Simulation summary

HSE06 predicts that Ge2Sn2Se3Te in Amm2, No. 38 has a calculated minimum vertical band gap of 0.793 eV and a directional harmonic mean hole mass ⟨1/m_h*⟩⁻¹ of 0.149 m₀. LDA predicts that HfSn2PtSe8 in P2/m, No. 10 has a calculated minimum vertical band gap of 0.373 eV. HSE06 gives Ba3CaTe4 in P4/mmm a calculated minimum vertical band gap of 2.236 eV, a Voigt–Reuss–Hill shear modulus of 18.60 GPa, a Young's modulus (Voigt–Reuss–Hill average) of 46.69 GPa, an elastic constant C11 of 54.65 GPa, an elastic constant C12 of 29.09 GPa and an elastic constant C13 of 10.86 GPa. B1WC predicts that C8H6Se2 in P21/c (at 4 GPa) has a calculated minimum vertical band gap of 3.297 eV. r2SCAN0 predicts that RbPbGeO3F in P-6m2, No. 187 has a calculated minimum vertical band gap of 5.503 eV. GFN1-xTB (tight binding) predicts that Cu4I3Cl in P-43m (-1.5% biaxial strain in the (001) plane, other dimensions held) has a calculated minimum vertical band gap of 2.327 eV. r2SCAN+D3(BJ) predicts that HgBr in I4/mmm (on the lattice of HgCl) has a calculated minimum vertical band gap of 2.785 eV. GW (G0W0 from r2SCAN) predicts that Mg3Nb6O11 in P-3m1, No. 164 (+1.5% biaxial strain in the (10-10) plane) has a calculated minimum vertical band gap of 1.596 eV. PBEsol+D3 predicts that Ag2AsOF5 in Imm2, No. 44 (-1% biaxial strain in the (001) plane) has a calculated minimum vertical band gap of 1.481 eV. GW (G0W0 from r2SCAN) gives C30H18 in P21/c a calculated minimum vertical band gap of 4.180 eV. evGW0@r2SCAN gives Ba2ZnO3 in Immm, No. 71 (+2% uniaxial strain along [100], other dimensions held) a calculated minimum vertical band gap of 2.119 eV. LDA predicts that GaAl2BN4 in Imm2, No. 44 has a calculated minimum vertical band gap of 2.868 eV. HSE06 predicts that Be2Cd3SSe4 in Imm2 has a calculated minimum vertical band gap of 2.432 eV. HSE06 predicts that La2STeH2 in P-3m1, No. 164 (+2% uniaxial strain along [1-100]) has a calculated minimum vertical band gap of 2.489 eV, a directional harmonic mean hole mass ⟨1/m_h*⟩⁻¹ of 0.663 m₀, a ΔE vs. the undeformed cell of 2.949 meV per atom and a uniaxial normal stress (compression negative) of 2.379 GPa. WC predicts that SrPbO3 in R-3c, No. 167 (on the lattice of SrTiO3) has a calculated minimum vertical band gap of 1.438 eV. Experiment gives unstrained SrPbO3 (Pnma) a band gap of 1.76 eV (optical). HSE06 predicts that Cu4ZnCdSi2S4Se4 in P1, No. 1 has a calculated minimum vertical band gap of 1.973 eV.